Calculated properties

In experiments on TiH2 (I4/mmm), the formation enthalpy is -144 kJ/mol (the most negative of five values that differ by 15%). epsilon-TiH2 (space group I4/mmm) was studied in PET-OMAD-S (machine-learned potential), where its ΔHf equals -0.6 eV per atom.

Within PET-OMAD-S (machine-learned potential), Mo₂NbB₆ (space group R3̄m, rhombohedral) is found to have a ΔHf of -0.5 eV per atom.

Pd₃AgMg₄Sb₄ (space group P4̄3m, cubic) was studied in PET-OMAD-S (machine-learned potential), where its ΔHf equals -0.5 eV per atom.

Within MACE-MPA-0 (machine-learned potential), Ir₂YSi₂ (space group I4/mmm, tetragonal) is found to have a ΔHf of -1.1 eV per atom.

Within r2SCAN, NbTa₂C₃ (space group I4/mmm, tetragonal) is found to have a ΔHf of -0.7 eV per atom.

As measured, PbS (Fm-3m) has a formation enthalpy of -100.4 kJ/mol, or -0.5203 eV/atom (298 K). PbS (space group P63/mmc) was studied in PBEsol, where its ΔHf equals -0.5 eV per atom.

ScAlN2 (space group P4/nmm) was studied in AM05 (remark: doubtful: it includes the strain energy of another functional's geometry), where its ΔHf equals -1.7 eV per atom.

Zr2RuN (space group P63/mmc) was studied in r2SCAN, where its ΔHf equals -1.1 eV per atom.

WGeSi (space group I4mm) was studied in PBE+rVV10L, where its ΔHf equals -0.1 eV per atom.

When SiO2 (P42/mnm) is measured, the formation enthalpy is -874.4 kJ/mol (stishovite, 298 K). stishovite (silicon dioxide) was studied in revPBE, where its ΔHf equals -2.4 eV per atom.

SrGa₂ (strontium digallide) (space group P6/mmm, hexagonal) was studied in r2SCAN, where its ΔHf equals -0.6 eV per atom.

AuCuAl2 (space group P3m1) was studied in PET-MAD-S 1.6 (machine-learned potential), where its ΔHf equals -0.1 eV per atom.

L21 AlCu₂Zr was studied in PET-OMAD-S (machine-learned potential), where its ΔHf equals -0.4 eV per atom.

Within PET-OMAD-S (machine-learned potential), TaWC₂ (space group P3m1, trigonal) is found to have a ΔHf of 0.3 eV per atom.

Within LAK, WZr₃N₄ (space group Pm3̄m, cubic) (remark: doubtful: it includes the strain energy of another functional's geometry) is found to have a ΔHf of -1.3 eV per atom.

Zr2TiN3 (space group P-3m1) was studied in PBEsol, where its ΔHf equals -1.9 eV per atom.

Within r2SCAN, Ti₂MoHfN₄ (space group P4mm, tetragonal) is found to have a ΔHf of -1.5 eV per atom.

Within SevenNet-0 (machine-learned potential), Al₃Mo (space group Pm3̄m, cubic) is found to have a ΔHf of -0.3 eV per atom.

Within PET-OMAD-S (machine-learned potential), Ru₄Nb₃TaSb₄ (space group P4̄3m, cubic) is found to have a ΔHf of -0.4 eV per atom.

Within PBEsol, Na₄HI₃ (space group Pm3̄m, cubic) is found to have a ΔHf of -1.0 eV per atom.

Within AM05, AgMo (space group P4/nmm) is found to have a ΔHf of 0.4 eV per atom.

Within LAK, Ag₃Mg₂Li (space group P3̄m1, trigonal) (remark: doubtful: it includes the strain energy of another functional's geometry) is found to have a ΔHf of -0.1 eV per atom.

LiNa₇S₄ (space group P4̄3m, cubic) was studied in r2SCAN (remark: doubtful: it includes the strain energy of another functional's geometry), where its ΔHf equals -1.3 eV per atom.

Mo2CSi (space group P-6m2) was studied in PBE, where its ΔHf equals -0.1 eV per atom.

Within PBEsol, K₄HCl₃ (space group Pm3̄m, cubic) is found to have a ΔHf of -1.5 eV per atom.

Within LDA, CoRuSi₂ (space group P4/mmm, tetragonal) (remark: doubtful: it includes the strain energy of another functional's geometry) is found to have a ΔHf of -0.6 eV per atom.

Within r2SCAN, WZrC₂ (space group P6̄m2, hexagonal) is found to have a ΔHf of -0.5 eV per atom.

GaAlN₂ (space group P4̄m2, tetragonal) was studied in MACE-MPA-0 (machine-learned potential), where its ΔHf equals -1.0 eV per atom.

MoZrC₂ (space group P6̄m2, hexagonal) was studied in PBEsol, where its ΔHf equals -0.5 eV per atom.

Cd₄SrBaAs₄ (space group C2/m, monoclinic) was studied in PBE, where its ΔHf equals -0.6 eV per atom.

AuCu3-type Pd₃La was studied in r2SCAN, where its ΔHf equals -0.8 eV per atom.

Within LAK, GeSiC₂ (space group P4̄m2, tetragonal) is found to have a ΔHf of 0.1 eV per atom.